Calculated properties

Calculations on BFe in Cmcm, no. 63 with DFT (LDA) yield a DOS near EF (about ±0.4 eV) of 0.855 states/eV per atom, a spin polarisation near the Fermi level of -51.26 % and a highest spin moment of any atom of 1.048 Bohr magnetons. Experiment gives BFe (Pnma) an ordered moment of 1.1 μB (for Fe, 4 K, magnetisation). With EV93, we obtain for La3Au3Al4Ga2 in Cm a DOS near EF (about ±0.4 eV) of 0.514 states/eV per atom. With BEEF-vdW, we obtain for hcp Au a DOS near EF (about ±0.4 eV) of 0.307 states/eV per atom. With DFT-r2SCAN, we obtain for Ti substituting for Zr (13-fold site) in Zr5Ru in C2/m (1 in 30) a DOS near EF (about ±0.4 eV) of 1.089 states/eV per atom. Calculations on B₈Fe₁₅Pd in Imm2, no. 44 with DFT-r2SCAN yield a DOS near EF (about ±0.4 eV) of 0.447 states/eV per atom, a spin polarisation near the Fermi level of -42.01 % and a highest spin moment of any atom of 2.619 Bohr magnetons. With DFT-r2SCAN, we obtain for NbO₄Ti in I4₁md, no. 109 a DOS near EF (about ±0.4 eV) of 0.583 states/eV per atom. Calculations on an Al atom occupying a Sn lattice site (site 2 of 2) in Si₃Sn in P3m1, no. 156 (site fraction 1/8) with DFT-HSE06 yield a DOS near EF (about ±0.4 eV) of 0.080 states/eV per atom. With HSE06+D3(BJ), we obtain for ScSe₅ in Cmcm, no. 63 a DOS near EF (about ±0.4 eV) of 0.245 states/eV per atom.